Simulation summary

vdW-DF3-opt1 gives Y6BiO12 (R-3) (-4.5% biaxial strain in the (11-20) plane) a density of electronic states g(E) within roughly 0.4 eV on either side of the Fermi level of 0.499 states/eV per atom, an elastic strain energy of 45.14 meV per atom and an average in-plane stress (tensile positive) of -11.91 GPa.
r2SCAN gives K2SeCl4 (I4/mmm) a calculated band gap of 2.5 eV.
Experimentally, unstrained HfSiO4 (I41/amd) has a highest zone-centre phonon of 1022 cm⁻¹ (powder, Raman spectroscopy). PBEsol gives zircon-type HfSiO4 (-1.5% biaxial strain in the (001) plane) (remark: without LO-TO splitting) a highest phonon wavenumber at q = 0 (without LO–TO splitting) of 1029 cm-1.
PBEsol predicts that CsH2P (Cm) has a conduction-band effective mass of 0.82 mₑ.
SevenNet-0 (machine-learned potential) gives Nd6IrO12 (R-3) a ΔEf of -2.9 eV atom⁻¹.
PET-OMAD-S (machine-learned potential) predicts that ordered Hf0.5Ti0.5C (Pmmn) has a lowest optical-branch frequency at the BZ center (negative for an imaginary mode) of 141.9 cm-1.
PET-OMat-S (machine-learned potential) predicts that LaTaN2S (P4mm) has an elastic modulus C44 of 25.41 GPa, a ν_VRH of 0.309, a longitudinal wave velocity of the polycrystalline aggregate of 4.862 km s⁻¹, an isotropic aggregate VS of 2.556 km s⁻¹ and a Debye temperature from elastic constants of 323.9 K.
In the lab, AlN (P63mc) at ambient pressure shows a volume of 10.43 Å³/atom (diffraction). MEAM (force field) predicts that cubic AlN (F-43m) (at 1.5 GPa) has an average volume per atom of 10 Å³/atom.